{"compound": "In2Ga4Se3S3", "system": "sheet, +6% uniaxial strain along a shortest lattice vector, other dimensions held", "method": "PBE", "remark": "doubtful", "ionisation energy [eV]": 5.87}
{"compound": "Hf2 Nb1 O8 Ti1", "space_group": "Cmmm, #65", "system": "+0.8% isotropic strain within the (001) plane", "method": "PBEsol", "remark": "doubtful", "average DOS within approximately ±0.4 eV of the Fermi level [states/eV per atom]": 0.308, "spin polarisation of the electronic states near the Fermi level [%]": 49.24}
{"compound": "wurtzite SiGe", "space_group": "P6₃mc, #186", "system": "+3% isotropic strain within the (0001) plane", "method": "Tersoff (force field)", "remark": "without LO-TO splitting", "highest optical phonon frequency at Γ [cm-1]": 432, "observed": "Si0.5Ge0.5 (diamond-type random alloy, Fd-3m): highest zone-centre phonon = 490 cm⁻¹ (film, 300 K, Raman scattering)"}
{"compound": "Hg2 O4 S1", "space_group": "P2/c, #13", "method": "PET-OMat-S+D3(BJ) (machine-learned potential)", "mean atomic volume [Å³ per atom]": 17.4, "observed": "volume = 16.59 Å³/atom (295 K, diffraction)"}
{"compound": "LiIn", "space_group": "Fd-3m", "method": "PBEsol", "min. optical phonon freq. at Γ (imag. as negative) [cm-1]": 131.7}
{"compound": "Hf1 Se6 Sn1 Zr1", "space_group": "P3m1, #156", "method": "PBE0@PBE", "computed min. direct gap [eV]": 2.391}
{"compound": "Ga1 O4 Tl1 Zn1", "space_group": "R3m, #160", "system": "uniaxial [112̄0] strain of +1%", "method": "HSE03", "computed min. direct gap [eV]": 1.534}
{"compound": "Sn2SSe3", "space_group": "P3m1", "method": "r²SCAN+rVV10", "average DOS within approximately ±0.2 eV of the Fermi level [states/eV per atom]": 0.347}